Simulation summary

Calculations on YLuO3 (space group P3m1) with PBEsol yield a theoretical band gap Eg of 4.31 eV.
Calculations on Ba2HfTiSe6 (space group P-3m1) (+3% uniaxial strain along [0001]) with r2SCAN+rVV10 yield a theoretical band gap Eg of 0.00 eV.
With SCAN, we obtain for Ga2AsSb (space group P-4m2) (on the lattice of In2AsSb) a theoretical band gap Eg of 0.00 eV. Experiment gives unstrained GaAs0.5Sb0.5 (alloy, F-43m) a band gap of 0.81 eV.
With HSE06@PBE, we obtain for GeSiO4 (space group Cmmm) (+4.5% shear strain between [010] and [100]) a theoretical band gap Eg of 4.67 eV.
Calculations on HfTlAlBi2 (space group P-4m2) with rSCAN yield a theoretical band gap Eg of 0.00 eV.
With PBE, we obtain for HfSiC2 (space group P3m1) a theoretical band gap Eg of 1.09 eV.
With r²SCAN, we obtain for Ca3LaTaAl3O12 (space group Amm2) a theoretical band gap Eg of 0.00 eV.
With PBE0, we obtain for tetragonal PbTiO3 (space group P4mm) (+0.75% biaxial strain in the (100) plane) a theoretical band gap Eg of 3.61 eV.
With r²SCAN, we obtain for Sr4ZrSn3O12 (space group Pmmm) (at 2 GPa) a theoretical band gap Eg of 3.06 eV.
With LDA, we obtain for VMoP2 (space group P3m1) a theoretical band gap Eg of 0.00 eV.
With PBE, we obtain for Zr3CN (space group R3c) (+2.4% biaxial strain in the (0001) plane) a theoretical band gap Eg of 0.00 eV.
Calculations on BaPb3 (space group R-3m) (+2% uniaxial strain along [0001]) with TPSS yield a theoretical band gap Eg of 0.00 eV. In experiments on unstrained BaPb3 (R-3m), the band gap is 0 eV (a metal, no gap).